DFT results

With r²SCAN, we obtain for Mg$_{2}$ZnSn$_{3}$O$_{6}$ (Fmm2, orthorhombic) a heat of formation of -1.81 eV/atom. Calculations on Nb$_{2}$RuAg (P4/mmm, tetragonal) with HSE06 yield a heat of formation of 0.09 eV/atom. Calculations on HfMnRu$_{2}$ (P4/mmm, tetragonal) with optB86b-vdW (remark: doubtful: it includes the strain energy of another functional's geometry) yield a heat of formation of -0.32 eV/atom. With SevenNet-l3i5 (machine-learned potential), we obtain for ZnLaCoAl$_{2}$ (P4/mmm, tetragonal) a heat of formation of -0.35 eV/atom. With PET-OMat-S (machine-learned potential), we obtain for Pt$_{5}$AlSn (P4/mmm, tetragonal) a heat of formation of -0.54 eV/atom. Calculations on Sc3Tl2InSe6 (C2/m) with PET-MAD-S 1.6 (machine-learned potential) yield a heat of formation of -1.44 eV/atom. Calculations on Ta$_{4}$Nb$_{2}$C$_{3}$ (P3m1, trigonal) with r²SCAN yield a heat of formation of -0.70 eV/atom. With vdW-DF2, we obtain for Lu2In2S (R-3m) a heat of formation of -0.81 eV/atom. With PET-MAD-S 1.6 (machine-learned potential), we obtain for HfOsP (P-62m, hexagonal) a heat of formation of -0.96 eV/atom. With MACE-MPA-0 (machine-learned potential), we obtain for YTaO4 (I-4m2) a heat of formation of -3.37 eV/atom. When YTaO4 (M' monoclinic, P2/c) is measured, the formation enthalpy is -2067 kJ/mol (powder, 298 K, oxide melt solution calorimetry with literature oxide enthalpies). With MACE-MPA-0 (machine-learned potential), we obtain for Zr4CuAg (P4/mmm) a heat of formation of -0.13 eV/atom. With r²SCAN, we obtain for HfZr$_{3}$Ge$_{4}$ (Cm, monoclinic) a heat of formation of -0.82 eV/atom. With LAK, we obtain for Ga$_{6}$NP$_{4}$As (P3m1, trigonal) (remark: doubtful: the cell isn't fully relaxed) a heat of formation of -0.43 eV/atom. Calculations on MgNbIrZn (F-43m, cubic) with r²SCAN yield a heat of formation of -0.40 eV/atom. With SCAN+rVV10, we obtain for KHF (C2/m, monoclinic) a heat of formation of -1.94 eV/atom. With PBEsol, we obtain for MgZnSnO$_{4}$ (Imma, orthorhombic) a heat of formation of -1.97 eV/atom. With SevenNet-l3i5 (machine-learned potential), we obtain for CaCuP (P6$_{3}$/mmc, hexagonal) a heat of formation of -0.88 eV/atom. With PBEsol, we obtain for YRhIn2 (Cmcm) a heat of formation of -0.65 eV/atom. With HSE06, we obtain for Hg2Cd3S2Te3 (Imm2) a heat of formation of -0.49 eV/atom. With LDA, we obtain for Cu$_{2}$SiS$_{3}$ (Imm2, orthorhombic) a heat of formation of -0.57 eV/atom. Calculations on LaNbGe (P4/nmm, tetragonal) with optB86b-vdW yield a heat of formation of -0.59 eV/atom. Calculations on YNi$_{2}$In$_{4}$ (I4/mmm, tetragonal) with HSE06 yield a heat of formation of -0.13 eV/atom. Calculations on CdHgZn$_{2}$Te$_{2}$Se$_{2}$ (Cm, monoclinic) with HSE06 yield a heat of formation of -0.59 eV/atom. Calculations on Sc2Ni8AlIn (Immm) with optB86b-vdW (remark: doubtful: it includes the strain energy of another functional's geometry) yield a heat of formation of -0.38 eV/atom. With LDA, we obtain for ZrMo$_{2}$C (Cmmm, orthorhombic) (remark: doubtful: it includes the strain energy of another functional's geometry) a heat of formation of -0.22 eV/atom. Calculations on K$_{2}$SeO$_{3}$ (P-3m1, trigonal) with PBEsol yield a heat of formation of -1.52 eV/atom. In the lab, K2SeO3 (phase not stated) shows a formation enthalpy of -979.5 kJ/mol (298 K). Calculations on Ta$_{2}$CdC (P6$_{3}$/mmc, hexagonal) with rev-vdW-DF2 yield a heat of formation of -0.38 eV/atom. With r2SCAN+SOC, we obtain for La$_{6}$Sb$_{2}$Bi$_{3}$As (C2, monoclinic) (remark: doubtful: it includes the strain energy of another functional's geometry) a heat of formation of -1.46 eV/atom. Calculations on Ca$_{2}$Ge$_{3}$ (C2/m, monoclinic) with MS-B86bl (remark: doubtful: it includes the strain energy of another functional's geometry) yield a heat of formation of -0.28 eV/atom. Calculations on Cu$_{2}$CaSiSe$_{4}$ (I-42m, tetragonal) with HSE06 yield a heat of formation of -0.84 eV/atom. With PET-MAD-S 1.6 (machine-learned potential), we obtain for PbCdSn$_{2}$Te$_{3}$Se (Pmmm, orthorhombic) a heat of formation of -0.40 eV/atom. Calculations on RbNaIn2Br4 (P2/m) with r2SCAN+SOC yield a heat of formation of -1.36 eV/atom.